At the SCAN+rVV10 level, TaLa₃O₇ (No. 20) shows a calculated band gap E_g of 4.04 eV. In experiments on TaLa3O7 (orthorhombic weberite, Cmcm), the band gap is 4.6 eV.
According to r2SCAN meta-GGA, CdZnMg₄Se₆ (No. 12) has a calculated band gap E_g of 1.35 eV.
At the HSE06 hybrid DFT level, Zn₄HgSTe₄ (No. 160) (uniaxially strained by +1% along [11̄00]) shows a calculated band gap E_g of 0.68 eV.
At the DFT (PBEsol) level, CdLa₂O₂ (No. 139) shows a calculated band gap E_g of 0.00 eV.
According to HSE06 hybrid DFT, ThSrBr₆ (No. 148) (biaxially strained by +2% in the (0001) plane) has a calculated band gap E_g of 5.48 eV.
At the AM05 level, AlBAs₂ (No. 31) shows a calculated band gap E_g of 0.37 eV.
At the HSE06 hybrid DFT level, CN (No. 58) shows a calculated band gap E_g of 5.36 eV.
At the HSE06 hybrid DFT level, 8H-SiC (P63mc) shows a calculated band gap E_g of 2.65 eV. In the lab, it shows a band gap of 2.8 eV (8-layer polytype, optical).
According to DFT (PBEsol), SrS (No. 194) has a calculated band gap E_g of 2.53 eV. Experimentally, SrS (Fm-3m) has a band gap of 4.1 eV.
According to LDA+SOC, Mo3Rh2Pt (P3m1) has a calculated band gap E_g of 0.00 eV.
According to sX-LDA, rocksalt CdS (uniaxially strained by +1% along [110]) has a calculated band gap E_g of 0.93 eV. Experimentally, unstrained CdS (β) has a band gap of 2.5 eV (single crystal).
At the HSE06 hybrid DFT level, CuSrP (No. 216) shows a calculated band gap E_g of 1.36 eV.